Relaxed structures from a DFT study of Ca on Ta's site in LiTaO3 (R3c)

They can include metastable forms and reference structures, such as a clean host or a free molecule. Learned potentials proposed many of the starting structures, and made any amorphous part.

A periodic cell (CaLi16O48Ta15, charge -2, net moment 1 μB), relaxed in DD-RSH-CAM with forces of up to 0.16 eV/Å left:
80
Lattice="5.1374 -8.8982 0 -5.1374 -8.8982 0 -5.1374 -2.9661 -9.201" pbc="T T T"
Li -5.146 -11.861 -9.186
Li -2.596 -7.471 -9.194
Li -0.031 -11.888 -9.042
Ta -5.15 -14.844 -8.492
Ta -7.72 -10.366 -8.468
Ta -2.592 -10.397 -8.481
Ta -5.093 -5.932 -8.485
O -4.203 -19.312 -7.661
O -1.706 -11.763 -7.663
O -4.376 -4.47 -7.678
O -4.107 -16.091 -7.503
O -6.762 -15.063 -7.528
O -1.599 -15.029 -7.5
O -4.548 -13.286 -7.548
O -6.707 -11.659 -7.475
O -4.224 -10.597 -7.515
O -1.954 -8.857 -7.514
O -7.052 -8.824 -7.529
O -4.112 -7.256 -7.522
Li -2.589 -13.344 -6.959
Li -5.113 -8.904 -6.933
Li -0.041 -8.947 -6.843
Li -2.627 -4.393 -6.845
Ta -2.549 -16.313 -6.199
Ta -5.126 -11.905 -6.174
Ca 0.015 -11.829 -6.212
Ta -2.543 -7.411 -6.176
O -3.558 -17.57 -5.211
O -3.116 -14.752 -5.225
O -6.042 -13.205 -5.177
O -3.459 -12.11 -5.244
O -5.719 -10.356 -5.201
O -3.566 -8.697 -5.201
O -6.066 -7.667 -5.217
O -0.934 -7.538 -5.203
O -3.174 -5.892 -5.224
O -0.99 -13.503 -5.082
O -0.752 -10.099 -5.144
O -3.236 -3.171 -5.144
Li -2.558 -10.383 -4.635
Li -2.557 -1.49 -4.589
Li -5.022 -6.086 -4.531
Li -0.084 -5.964 -4.47
Ta -5.14 -8.926 -3.899
Ta -0.037 -8.934 -3.902
Ta -2.599 -4.382 -3.904
Ta -2.639 -13.369 -3.798
O 0.895 -13.568 -2.951
O -1.911 -11.82 -2.971
O -4.555 -7.353 -2.952
O -1.615 -18.043 -2.926
O -4.25 -13.522 -2.899
O -4.102 -10.181 -2.92
O 1.022 -10.198 -2.927
O 0.624 -7.304 -2.948
O -1.546 -5.761 -2.915
O -1.649 -14.634 -2.789
O -1.614 -9.069 -2.818
O -1.927 -2.95 -2.821
Li 0.01 -11.866 -2.27
Li -2.557 -7.363 -2.289
Li 2.479 -7.402 -2.224
Li -0.042 -3.003 -2.177
Ta 0.002 -14.851 -1.578
Ta -2.571 -10.36 -1.583
Ta 2.573 -10.376 -1.58
Ta -0.047 -5.973 -1.6
O -3.57 -11.722 -0.695
O 1.914 -8.825 -0.689
O -3.468 -6.148 -0.694
O -1.001 -16.119 -0.613
O -0.587 -13.307 -0.606
O 1.552 -11.66 -0.606
O -0.944 -10.63 -0.62
O -3.174 -8.874 -0.6
O -1.002 -7.258 -0.613
O 1.609 -6.159 -0.636
O -0.619 -4.413 -0.635
O -0.949 -1.708 -0.619
Li -2.511 -4.424 -0.041

A periodic cell (CaLi16O48Ta15, charge -3), relaxed in DD-RSH-CAM with forces of up to 0.16 eV/Å left:
80
Lattice="5.1374 -8.8982 0 -5.1374 -8.8982 0 -5.1374 -2.9661 -9.201" pbc="T T T"
Li 0.002 -11.863 -9.008
Ta -5.138 -14.833 -8.476
Ta -7.706 -10.36 -8.485
Ta -2.588 -10.395 -8.484
Ta -5.114 -5.943 -8.484
O -4.188 -19.353 -7.667
O -1.694 -11.747 -7.662
O -4.386 -4.493 -7.667
O -4.136 -16.131 -7.514
O -1.626 -15.071 -7.511
O -6.763 -15.045 -7.516
O -4.508 -13.308 -7.522
O -6.684 -11.668 -7.508
O -4.224 -10.593 -7.522
O -7.063 -8.837 -7.525
O -1.96 -8.847 -7.516
O -4.123 -7.261 -7.518
Li -5.138 -8.899 -6.928
Li -2.476 -13.343 -6.844
Li -0.038 -8.981 -6.842
Li -2.614 -4.379 -6.84
Ta -2.594 -16.305 -6.172
Ta -5.128 -11.897 -6.174
Ca 0.004 -11.868 -6.163
Ta -2.546 -7.398 -6.171
O -3.569 -17.629 -5.22
O -3.272 -14.848 -5.2
O -6.051 -13.205 -5.198
O -3.495 -12.074 -5.218
O -5.727 -10.346 -5.207
O -3.577 -8.688 -5.2
O -6.095 -7.656 -5.202
O -0.948 -7.538 -5.195
O -3.202 -5.886 -5.224
O -1.138 -13.427 -5.148
O -0.776 -10.099 -5.149
O -3.215 -3.17 -5.145
Li -7.686 -10.374 -4.592
Li -2.576 -10.37 -4.588
Li -5.133 -5.949 -4.595
Li 0.003 -5.931 -4.482
Ta -2.504 -13.36 -3.902
Ta -5.138 -8.901 -3.893
Ta -0.039 -8.947 -3.902
Ta -2.589 -4.388 -3.901
O -1.622 -18.036 -2.926
O -4.218 -13.583 -2.938
O 0.921 -13.557 -2.927
O -1.928 -11.81 -2.927
O -4.116 -10.183 -2.923
O 1.012 -10.221 -2.922
O -4.532 -7.367 -2.93
O 0.625 -7.351 -2.936
O -1.54 -5.76 -2.934
O -1.596 -14.659 -2.816
O -1.622 -9.085 -2.821
O -1.911 -2.948 -2.819
Li 0.001 -11.867 -2.28
Li -2.524 -7.361 -2.245
Li 2.503 -7.405 -2.242
Li 0.029 -3.029 -2.244
Ta 0.002 -5.934 -1.652
Ta -0.001 -14.842 -1.581
Ta -2.571 -10.376 -1.58
Ta 2.578 -10.383 -1.578
O -3.575 -11.724 -0.684
O 1.917 -8.833 -0.686
O -3.469 -6.133 -0.683
O -0.99 -16.115 -0.604
O -0.596 -13.302 -0.605
O 1.555 -11.665 -0.599
O -0.947 -10.619 -0.599
O -3.183 -8.876 -0.607
O -1.011 -7.225 -0.649
O 1.626 -6.162 -0.646
O -0.608 -4.408 -0.648
O -0.957 -1.7 -0.601
Li -0.021 -8.854 -0.006
Li -2.511 -4.451 -0.005
Li 2.546 -4.496 -0.007

A periodic cell (CaLi16O48Ta15, charge -2, net moment 1 μB), relaxed in DD-RSH-CAM with forces of up to 0.13 eV/Å left:
80
Lattice="5.1374 -8.8982 0 -5.1374 -8.8982 0 -5.1374 -2.9661 -9.201" pbc="T T T"
Li -5.146 -11.857 -9.19
Li -0.026 -11.881 -9.041
Ta -5.152 -14.845 -8.49
Ta -7.72 -10.366 -8.468
Ta -2.593 -10.393 -8.487
Ta -5.097 -5.935 -8.486
O -4.201 -19.313 -7.663
O -1.709 -11.763 -7.672
O -4.375 -4.474 -7.682
O -4.108 -16.089 -7.502
O -6.763 -15.059 -7.527
O -1.601 -15.026 -7.498
O -4.54 -13.286 -7.549
O -6.703 -11.658 -7.476
O -4.225 -10.595 -7.516
O -1.955 -8.856 -7.516
O -7.055 -8.819 -7.529
O -4.115 -7.259 -7.522
Li -2.606 -13.338 -7.025
Li -5.116 -8.902 -6.935
Li -0.041 -8.948 -6.84
Li -2.627 -4.393 -6.843
Ta -2.551 -16.311 -6.195
Ta -5.124 -11.903 -6.174
Ca 0.012 -11.83 -6.214
Ta -2.544 -7.412 -6.178
O -3.559 -17.574 -5.212
O -3.123 -14.759 -5.216
O -6.041 -13.206 -5.181
O -3.458 -12.107 -5.24
O -5.718 -10.358 -5.201
O -3.567 -8.696 -5.2
O -6.065 -7.668 -5.217
O -0.935 -7.542 -5.207
O -3.176 -5.893 -5.226
O -0.977 -13.508 -5.074
O -0.758 -10.1 -5.141
O -3.236 -3.171 -5.145
Li -2.558 -10.383 -4.622
Li -2.562 -1.487 -4.59
Li -5.013 -6.087 -4.539
Li -0.048 -5.967 -4.495
Ta -5.142 -8.925 -3.898
Ta -0.041 -8.936 -3.902
Ta -2.597 -4.384 -3.908
Ta -2.642 -13.373 -3.804
O 0.896 -13.569 -2.954
O -1.913 -11.823 -2.971
O -1.617 -18.042 -2.928
O -4.254 -13.527 -2.901
O -4.106 -10.183 -2.92
O 1.017 -10.2 -2.926
O -4.555 -7.357 -2.948
O 0.62 -7.304 -2.949
O -1.55 -5.762 -2.91
O -1.651 -14.632 -2.785
O -1.618 -9.069 -2.818
O -1.927 -2.951 -2.823
Li 0.007 -11.863 -2.277
Li -2.557 -7.362 -2.279
Li 2.478 -7.404 -2.229
Li -0.037 -2.998 -2.183
Ta -0.002 -14.849 -1.582
Ta -2.572 -10.363 -1.585
Ta 2.573 -10.379 -1.584
Ta -0.052 -5.974 -1.603
O -3.57 -11.725 -0.697
O 1.912 -8.827 -0.691
O -3.47 -6.144 -0.691
O -1 -16.116 -0.614
O -0.587 -13.305 -0.606
O 1.552 -11.66 -0.605
O -0.947 -10.626 -0.618
O -3.176 -8.874 -0.6
O -1.009 -7.257 -0.617
O 1.605 -6.16 -0.639
O -0.619 -4.415 -0.635
O -0.952 -1.71 -0.619
Li 2.538 -4.507 -0.001
Li -2.516 -4.432 -0.038

A periodic cell (CaLi16O48Ta15, charge +2, net moment 1 μB), relaxed in DD-RSH-CAM with forces of up to 0.13 eV/Å left:
80
Lattice="5.1374 -8.8982 0 -5.1374 -8.8982 0 -5.1374 -2.9661 -9.201" pbc="T T T"
Li -5.164 -20.637 -9.2
Li -2.599 -16.317 -9.169
Li -5.208 -11.853 -9.145
Ta -5.146 -6.134 -8.595
Ta -5.07 -14.802 -8.491
Ta -2.569 -10.462 -8.499
Ta -7.721 -10.317 -8.449
O -1.624 -11.79 -7.71
O -4.167 -19.399 -7.575
O -6.717 -15.156 -7.592
O -4.077 -7.318 -7.551
O -4.062 -16.084 -7.531
O -1.561 -15.017 -7.506
O -6.69 -11.616 -7.498
O -4.175 -10.581 -7.465
O -1.827 -8.94 -7.483
O -7.058 -8.789 -7.495
O -4.585 -13.284 -7.444
O -4.125 -4.721 -7.234
Li -7.314 -13.412 -7.097
Li -2.561 -13.349 -6.954
Li -4.997 -17.841 -6.868
Li -5.14 -8.875 -6.868
Ta -2.446 -7.591 -6.33
Ta -2.536 -16.271 -6.191
Ta -5.151 -11.758 -6.156
Ca -0.068 -11.83 -6.174
O -4.313 -5.212 -5.934
O -3.125 -5.717 -5.434
O -3.605 -17.512 -5.221
O -3.164 -14.717 -5.197
O -1.406 -13.403 -5.24
O -6.346 -13.008 -5.216
O -5.772 -10.241 -5.196
O -3.564 -8.654 -5.216
O -6.098 -7.615 -5.165
O -3.642 -12.027 -5.073
O -0.773 -10.113 -5.098
O -0.992 -7.473 -5.15
Li -5.066 -14.866 -4.576
Li -2.599 -10.348 -4.517
Li -2.446 -18.839 -4.401
Li -0.345 -14.834 -4.414
Ta -0.051 -8.929 -3.898
Ta -5.066 -8.833 -3.88
Ta -2.707 -13.279 -3.736
Ta -2.409 -4.493 -3.704
O 0.936 -13.466 -3.147
O 1.1 -10.174 -2.983
O -4.514 -7.266 -2.955
O -1.563 -18.003 -2.882
O -4.364 -13.529 -2.881
O -1.948 -11.784 -2.89
O -4.072 -10.118 -2.905
O 0.665 -7.292 -2.915
O -1.909 -2.923 -2.859
O -1.609 -14.576 -2.841
O -1.588 -9.046 -2.766
O -1.598 -5.832 -2.839
Li -2.527 -16.298 -2.353
Li -5.094 -11.754 -2.315
Li 0.026 -11.834 -2.279
Li -2.588 -7.417 -2.173
Ta 0 -14.806 -1.577
Ta 2.614 -10.327 -1.552
Ta 0.101 -6.069 -1.556
Ta -2.545 -10.299 -1.534
O -0.533 -13.232 -0.681
O 1.911 -8.802 -0.67
O -3.475 -6.108 -0.67
O -0.992 -16.07 -0.63
O -3.591 -11.638 -0.598
O 1.59 -11.62 -0.611
O -0.945 -10.572 -0.554
O -3.21 -8.824 -0.567
O -0.976 -7.244 -0.59
O 1.679 -6.101 -0.582
O -0.644 -4.459 -0.586
O -0.912 -1.699 -0.567
Li -2.476 -13.269 -0.081

A periodic cell (CaLi16O48Ta15, charge -1, net moment 2 μB), relaxed in DD-RSH-CAM with forces of up to 0.19 eV/Å left:
80
Lattice="5.1374 -8.8982 0 -5.1374 -8.8982 0 -5.1374 -2.9661 -9.201" pbc="T T T"
Li -2.569 -7.435 -9.196
Li -0.008 -11.892 -9.13
Ta -5.139 -14.849 -8.501
Ta -2.58 -10.393 -8.468
Ta -7.736 -10.349 -8.463
Ta -5.1 -5.938 -8.488
O -4.221 -19.297 -7.663
O -1.736 -11.788 -7.663
O -4.359 -4.477 -7.687
O -4.119 -16.089 -7.491
O -6.772 -15.075 -7.544
O -1.603 -15.012 -7.489
O -4.574 -13.281 -7.528
O -6.756 -11.658 -7.453
O -4.236 -10.597 -7.507
O -1.949 -8.867 -7.487
O -7.068 -8.809 -7.524
O -4.116 -7.253 -7.51
Li -7.683 -13.41 -7.112
Li -2.642 -13.369 -7.107
Li -5.133 -8.891 -6.935
Li -0.008 -8.89 -6.877
Ca -0.024 -11.836 -6.27
Ta -2.544 -16.295 -6.189
Ta -5.143 -11.865 -6.18
Ta -2.55 -7.403 -6.176
O -3.568 -17.548 -5.2
O -3.147 -14.748 -5.213
O -6.153 -13.14 -5.173
O -3.515 -12.1 -5.208
O -5.733 -10.317 -5.212
O -3.566 -8.681 -5.192
O -6.068 -7.65 -5.208
O -0.943 -7.542 -5.192
O -3.168 -5.844 -5.235
O -0.992 -13.475 -5.055
O -0.755 -10.144 -5.105
O -3.238 -2.984 -5.066
Li -2.498 -19.079 -4.568
Li -2.564 -10.407 -4.605
Li -5.024 -6.066 -4.572
Li 0.015 -5.984 -4.516
Ta -5.12 -8.914 -3.897
Ta -0.048 -8.941 -3.908
Ta -2.66 -13.373 -3.797
Ta -2.514 -4.501 -3.812
O 0.9 -13.54 -2.998
O -1.936 -11.823 -2.964
O -1.617 -18.066 -2.945
O -4.29 -13.55 -2.911
O -4.099 -10.174 -2.923
O 1.037 -10.208 -2.935
O -4.558 -7.335 -2.947
O 0.617 -7.306 -2.924
O -1.583 -5.81 -2.874
O -1.664 -14.629 -2.773
O -1.609 -9.075 -2.804
O -1.936 -3.015 -2.776
Li -0.021 -11.858 -2.344
Li 2.5 -7.444 -2.255
Li -2.571 -7.426 -2.205
Li -0.031 -3.014 -2.17
Ta -0.018 -14.849 -1.585
Ta -2.571 -10.361 -1.582
Ta 2.575 -10.378 -1.581
Ta 0.01 -6 -1.552
O -3.573 -11.727 -0.691
O 1.922 -8.817 -0.696
O -3.472 -6.132 -0.702
O -0.99 -16.119 -0.603
O -0.585 -13.298 -0.615
O 1.561 -11.647 -0.573
O -0.954 -10.626 -0.609
O -3.186 -8.86 -0.607
O -0.998 -7.257 -0.594
O 1.635 -6.143 -0.605
O -0.612 -4.428 -0.632
O -0.941 -1.712 -0.626
Li -2.521 -4.447 -0.067
Li 0.003 -8.906 -0.013

A periodic cell (CaLi16O48Ta15, charge -2, net moment 1 μB), relaxed in HSE06 with forces of up to 0.24 eV/Å left:
80
Lattice="5.1374 -8.8982 0 -5.1374 -8.8982 0 -5.1374 -2.9661 -9.201" pbc="T T T"
Li -5.144 -11.858 -9.182
Li -2.599 -7.469 -9.195
Li -0.026 -11.883 -9.036
Ta -5.153 -14.843 -8.49
Ta -7.725 -10.372 -8.466
Ta -2.591 -10.395 -8.48
Ta -5.095 -5.93 -8.479
O -4.221 -19.312 -7.651
O -1.704 -11.779 -7.663
O -4.362 -4.462 -7.673
O -4.52 -13.283 -7.552
O -4.115 -16.107 -7.503
O -6.777 -15.044 -7.528
O -1.614 -15.016 -7.501
O -6.707 -11.674 -7.482
O -4.235 -10.583 -7.518
O -7.039 -8.822 -7.536
O -1.936 -8.848 -7.523
O -4.119 -7.272 -7.523
Li -2.608 -13.341 -7.019
Li -5.116 -8.902 -6.929
Li -0.041 -8.943 -6.833
Li -2.622 -4.393 -6.837
Ta -2.548 -16.322 -6.2
Ta -5.124 -11.903 -6.175
Ca 0 -11.842 -6.193
Ta -2.543 -7.415 -6.174
O -3.556 -17.59 -5.215
O -3.14 -14.758 -5.22
O -6.039 -13.22 -5.184
O -3.448 -12.094 -5.245
O -5.737 -10.353 -5.204
O -0.773 -10.101 -5.154
O -3.562 -8.711 -5.202
O -6.055 -7.658 -5.222
O -0.921 -7.528 -5.21
O -3.192 -5.886 -5.23
O -3.231 -3.155 -5.159
O -0.986 -13.529 -5.082
Li -2.559 -10.384 -4.616
Li -2.562 -1.484 -4.584
Li -5.016 -6.086 -4.536
Li -0.046 -5.963 -4.488
Ta -5.141 -8.926 -3.896
Ta -0.043 -8.938 -3.903
Ta -2.602 -4.379 -3.912
Ta -2.625 -13.364 -3.809
O 0.88 -13.557 -2.958
O -1.894 -11.81 -2.973
O -4.537 -7.351 -2.952
O 0.639 -7.303 -2.959
O -1.631 -18.027 -2.931
O -4.254 -13.509 -2.912
O -4.11 -10.203 -2.922
O 1.014 -10.216 -2.931
O -1.558 -5.772 -2.919
O -1.657 -14.65 -2.784
O -1.631 -9.055 -2.823
O -1.909 -2.945 -2.827
Li 0.008 -11.862 -2.272
Li -2.558 -7.361 -2.272
Li 2.479 -7.405 -2.221
Li -0.033 -2.999 -2.177
Ta -0.002 -14.854 -1.577
Ta -2.57 -10.362 -1.58
Ta 2.572 -10.377 -1.577
Ta -0.048 -5.972 -1.606
O -3.565 -11.738 -0.696
O 1.898 -8.821 -0.691
O -3.46 -6.133 -0.69
O -0.995 -16.138 -0.613
O -0.605 -13.3 -0.611
O 1.558 -11.679 -0.608
O -0.932 -10.613 -0.622
O -3.197 -8.87 -0.602
O -1.006 -7.273 -0.619
O 1.621 -6.148 -0.64
O -0.633 -4.407 -0.635
O -0.936 -1.698 -0.622
Li -2.518 -4.435 -0.03
